Simulation summary

## C54 titanium disilicide
DFT (PBE) results
lattice constant a: 4.803 Å
lattice constant b: 8.270 Å
lattice constant c: 8.564 Å
density: 4.062 g/cm³
mean distance to the nearest neighbour: 2.542 Å
mean distance from Ti to its 10 nearest neighbours: 2.682 Å
lab value: a = 4.8, b = 8.268, c = 8.552 Å (diffraction, on the paper's own axes), density 4.04 g/cm³ (C54)

## niobium pentoxide (Nb₂O₅) [Pbam], substitutional N on the O site (NO) (site 2 of 3), 1 out of 20
DFT (PBE) results
lattice constant a: 5.904 Å
lattice constant b: 12.18 Å
lattice constant c: 3.645 Å
mean distance from the doped site to its nearest neighbour: 1.883 Å
change in volume per atom: 4.846 %

## Mg₂MnSe₃ [C2/m]
DFT (PBEsol) results
lattice constant a: 6.618 Å
lattice constant b: 11.47 Å
lattice constant c: 3.827 Å

## BaSrZrTiO6 [P42/m], V substituting for Zr, 1 in 4
DFT (PBEsol) results
lattice constant a: 5.674 Å
lattice constant c: 8.036 Å
mean distance from the doped site to its 6 nearest neighbours: 1.959 Å
change in volume per atom: -1.707 %

## SnSi₄Ge₅ [Cm]
r2SCAN meta-GGA results
lattice constant a: 13.25 Å
lattice constant b: 3.994 Å
lattice constant c: 9.789 Å

## HfZrZn [I4mm]
DFT (PBEsol) results
lattice constant a: 3.223 Å
lattice constant c: 11.19 Å
density: 9.577 g/cm³
mean distance to the nearest neighbour: 2.872 Å
shortest distance between two atoms: 2.858 Å

## GaSBr [Pmmn]
PBE+D3(BJ) results
lattice constant a: 3.550 Å
lattice constant b: 5.041 Å
lattice constant c: 7.700 Å

## MgZnO₂ [C2/m]
DFT (PBEsol) results
lattice constant a: 9.951 Å
lattice constant b: 3.002 Å
lattice constant c: 5.183 Å